First-principles data

Formula	Space group	Method	Result	measured
MoSeTe	R3m	r2SCAN+rVV10	B0 45 GPa	-
LaCoNiAs2 (lanthanum cobalt nickel arsenide)	I-4m2	HSE06	calculated bandgap 0.00 eV	-
FNbO3Tl2	I4mm	HSE06	calculated minimum direct band gap 3.47 eV; calculated energy gap including spin-orbit interaction 2.78 eV; calculated minimum vertical band gap in the presence of SOC 3.45 eV	-
LiCoInF6 (lithium cobalt indium fluoride)	P4_2nm	r2SCAN+U	11 component of the elastic stiffness tensor in Voigt notation 95.5 GPa; 12 component of the elastic stiffness tensor in Voigt notation 72.2 GPa; 13 component of the elastic stiffness tensor in Voigt notation 54.6 GPa; 33 component of the elastic stiffness tensor in Voigt notation 143 GPa; 44 component of the elastic stiffness tensor in Voigt notation 31.9 GPa; 66 component of the elastic stiffness tensor in Voigt notation 67.9 GPa	-
ClO4Y3	Cmcm	r2SCAN	11 component of the elastic stiffness tensor in Voigt notation 171 GPa; 12 component of the elastic stiffness tensor in Voigt notation 69.4 GPa; 13 component of the elastic stiffness tensor in Voigt notation 67.0 GPa; 22 component of the elastic stiffness tensor in Voigt notation 197 GPa; 23 component of the elastic stiffness tensor in Voigt notation 79.9 GPa; 33 component of the elastic stiffness tensor in Voigt notation 207 GPa	-
Sr2CaZn2Ge2 (strontium calcium zinc germanide)	R-3m	r2SCAN+rVV10	electric field gradient Vzz at Sr -1.60 ×10²¹ V/m²; electric field gradient asymmetry η at the strontium nucleus 0.00; magnitude of the Sr quadrupole coupling constant 11.8 MHz; highest ν_NQR(Sr) 1.96 MHz; electric field gradient Vzz at Ca 0.07 ×10²¹ V/m²; electric field gradient asymmetry η at the calcium nucleus 0.00	-
bismuth tellurobromide (BiTeBr)	P3m1	r2SCAN+rVV10	E above hull 0.0 meV/atom; cohesive energy of the solid 2.73 eV atom⁻¹; density 6.57 g/cm3; ΔEf with SOC -0.473 eV atom⁻¹	density = 6.65 g/cm³ (experimental density), formation enthalpy = -0.4394 eV/atom (298 K, from decomposition vapour pressure data)
As2Rb2S6Sn	P-3	HSE06	calculated minimum direct band gap 1.80 eV; calculated energy gap including spin-orbit interaction 1.72 eV; calculated minimum vertical band gap in the presence of SOC 1.80 eV	-
YAgMgF6 (yttrium silver magnesium fluoride)	P4_2nm	r2SCAN + SOC	r2SCAN+SOC band gap 3.34 eV	-
Ba2I3N3Sr4	P-3m1	r2SCAN+rVV10	electron effective mass m* 0.89 m₀	-
Ba-Pt-Ga compound Ba3Pt4Ga2	C2/m	r2SCAN	imaginary part of the interband dielectric function at 0.5 eV 61; imaginary part of the interband dielectric function at 0.75 eV 35; imaginary part of the interband dielectric function at 1 eV 22; imaginary part of the interband dielectric function at 1.25 eV 13; imaginary part of the interband dielectric function at 1.5 eV 11; imaginary part of the interband dielectric function at 2 eV 13	-
Mg-Pt-Bi compound Mg10PtBi4	I4/m	r2SCAN+rVV10	ΔHf -0.37 eV atom⁻¹	-